Simulation summary

compound  space group  case  experimental value  method  remark  result
SeO2  #26  at 1 GPa  -  GLLB-SC  -  theoretical smallest valence-to-conduction band gap at the same k-point 6.343 eV
BaSrBi4O12  C2/m  -  -  mBJ  doubtful  directional harmonic mean hole mass ⟨1/m_h*⟩⁻¹ 5.046 m₀
Mg2CdAs2O8  #2  -  -  MS-B86bl  doubtful: it includes the strain energy of another functional's geometry  formation energy -1.67 eV/atom
In2Al5As4P3  #160  -  -  PET-OMat-S (machine-learned potential)  -  volume per atom 23.9 Å³ per atom
NiV2Ge2  C2/m  -  -  DFT-r2SCAN  -  theoretical bandgap energy 0.00 eV
Ag2InGaS4  #121  -  -  DFT-r2SCAN  -  elastic constant C33 87.25 GPa; elastic constant C44 22.65 GPa; polycrystalline Poisson's ratio ν (Hill average) 0.370; polycrystalline longitudinal elastic wave velocity v_l 4.311 km/s; transverse elastic wave velocity in the polycrystal 1.956 km/s; Θ_D (elastic) 231.2 K
C6H6N2O5  P21/c  at 4 GPa  C6H6N2O5 (P21/c) at ambient pressure: volume = 10.14 Å³/atom (150 K, diffraction)  CHGNet 0.3.0+D3(BJ) (machine-learned potential)  -  volume per atom 8.2 Å³ per atom
LuSc3O6  #148  -  -  MACE-MPA-0 (machine-learned potential)  without LO-TO splitting  top zone-centre optical mode 605 cm^-1
AlInSi2S6  #149  -  -  r2SCAN+D3(BJ)  -  volume per atom 20.6 Å³ per atom
LaMnPtGe2  I-4m2  -  -  DFT-PBEsol  -  average DOS within approximately ±0.4 eV of the Fermi level 0.647 states/eV per atom; largest on-site spin moment 3.273 Bohr magnetons
CdHg2Zn2S5  #160  at 8 GPa  -  Stillinger-Weber (force field)  -  volume per atom 20.9 Å³ per atom
Ag2CdSiSe3Te  #8  at 0.5 GPa  -  SevenNet-l3i5 (machine-learned potential)  -  Hill shear modulus 11.31 GPa; E_Hill 31.29 GPa; polycrystalline Poisson's ratio ν (Hill average) 0.384; polycrystalline longitudinal elastic wave velocity v_l 3.327 km/s; transverse elastic wave velocity in the polycrystal 1.445 km/s; Θ_D (elastic) 160.7 K
ZrSi3C4  #38  on the lattice of TiSi3C4  -  DFT-r2SCAN  -  Θ_D (elastic) 687.2 K
As2SSe2  #12  at 0.5 GPa  As2SSe2 (amorphous) at ambient pressure: optical gap = 1.62 eV (298 K, glass; edge at 15% transmission, 0.178 cm thick (absorption about 8 cm-1), optical transmission)  HSE06+D3(BJ)  -  theoretical bandgap energy 1.11 eV
ordered SiS1.5Se0.5  #2  P-1 order with 0% unlike pairs  -  PET-OMat-S (machine-learned potential)  doubtful: it includes the strain energy of another functional's geometry  energy difference ΔE with respect to the Cm ordered configuration -1.277 meV/atom
MnSnGe  #107  spins parallel  -  DFT-r2SCAN  -  average DOS within approximately ±0.4 eV of the Fermi level 0.446 states/eV per atom; spin polarization near the Fermi level -15.33 %; largest on-site spin moment 3.054 Bohr magnetons
RbSbF4  C2  -  -  DFT-r2SCAN  -  formation energy -2.75 eV/atom
PtFe15  #221  +1% uniaxial strain along [001]  -  DFT-PBEsol  -  density ρ 9.442 g/cm^3; mean nearest-neighbor separation 2.424 Å; d_min(Pt–first shell) 2.510 Å; distance from Pt to its farthest first-shell neighbor 2.857 Å; mean ε_trans -0.345 %
C2H4O2SSe  #7  -  volume = 11.87 Å³/atom (173 K, diffraction)  HSE06+D3  -  volume per atom 12.0 Å³ per atom
Ag2GaAsSe4  #82  -  -  SCAN+rVV10  -  electron band mass 0.43 m₀
Ba2AgAl  #160  -  -  PET-OMat-S (machine-learned potential)  -  B_0 23 GPa
Mn2CSb  P63/mmc  -  -  r2SCAN+SOC  -  magnetization M 1.30 μB per atom
PtCoNi2B4  #6  -  -  PET-OMat-S (machine-learned potential)  -  B_0 268 GPa
Pb2CdSnS4  #44  -  -  PET-MAD-S 1.6 (machine-learned potential)  -  volume per atom 24.8 Å³ per atom